At the vdW-DF2 level, a neutral Ni monovacancy (VNi) in rhombohedral NiO (R-3m) (28-atom cell) shows a cell spin magnetic moment of 0.000 Bohr magnetons and a maximum atom-resolved spin moment of 1.341 Bohr magnetons.

At the DFT-PBEsol level, a (11-20) thin film of Ga2La (about 8 Å thick, with Ge for the outermost Ga) shows a computed bandgap of 0.00 eV.

In experiments on NiSi2 (Fm-3m), the formation enthalpy is -87.7 kJ/mol, or -0.303 eV/atom. At the RPBE level, fluorite-type NiSi2 (remark: doubtful: it includes the strain energy of another functional's geometry) shows an enthalpy of formation of -0.26 eV/atom.

When SiO2 (P3221) is measured, the volume is 12.55 Å³/atom (diffraction). At the DFT-PBEsol level, alpha-quartz SiO2 (P3221) shows a V/N of 12.9 Å^3/atom.

At the SevenNet-l3i5 (machine-learned potential) level, a neutral In-on-K antisite defect (InK) in rhombohedral InKS2 (R-3m) (28-atom cell, from the pure elements) shows a formation energy of 1.91 eV.

According to DFT-PBE, the (11-20) surface of GaAlN2 (P3m1) (9.4 Å film) (remark: doubtful: it includes the strain energy of another functional's geometry) has a γ_surf of 2.00 J/m^2.

According to DFT-PBE, orthorhombic LaSb2 (Cmce) (remark: doubtful) has an average DOS within approximately ±0.4 eV of the Fermi level of 0.436 states/eV per atom.

According to DFT-PBE, a neutral Ti monovacancy (VTi) (site 1 of 2) in tetragonal Pt2Ti2GeSi (P-4m2) (under -0.75% of biaxial strain in the (001) plane, 48-atom cell) has a computed widest band gap in the vicinity of the Fermi level of 0.298 eV and a computed energy of the lowest unoccupied state relative to the highest occupied state of 0.000 eV.

At the AM05 level, a (110) thin film of InP (about 10 Å thick) shows a valence band maximum below the vacuum level of 5.09 eV.

According to DFT-PBE, orthorhombic TiMgN2(001) (Pnma) (7.1 Å film) has an average nearest-neighbor distance ⟨dNN⟩ of 1.950 Å, an extent of the slab's atomic coordinates along the surface normal of 5.480 Å and a minimum interatomic distance of 1.812 Å.

According to DFT-r2SCAN, the (010) surface of monoclinic KO3Cl (P21/m) (14.0 Å film) has a γ_surf of 0.24 J/m^2.

At the DFT-PBEsol level, a neutral Al vacancy in YAl2 (Fd-3m) (24-atom cell) shows an average DOS within approximately ±0.4 eV of the Fermi level of 0.625 states/eV per atom.

At the DFT-PBEsol level, orthorhombic NiCoB2(010) (Amm2) (5.7 Å film) shows a workfunction of 5.02 eV.

At the DFT-PBEsol level, substitutional Ba on the Rb site (BaRb) (site 1 of 2) in rhombohedral SnCaRb2Cl6 (R3) (1 in 6) shows a cell spin magnetic moment of 1 Bohr magnetons and a maximum atom-resolved spin moment of 0.241 Bohr magnetons.

According to DFT-PBEsol, a neutral Co vacancy in CoNiCu (P3m1) (27-atom cell, from the pure elements) has a formation energy of 1.66 eV.

At the DFT (LDA) level, wolframite-type TaScO4(001) (7.6 Å film) shows a valence band maximum below the vacuum level of 6.81 eV.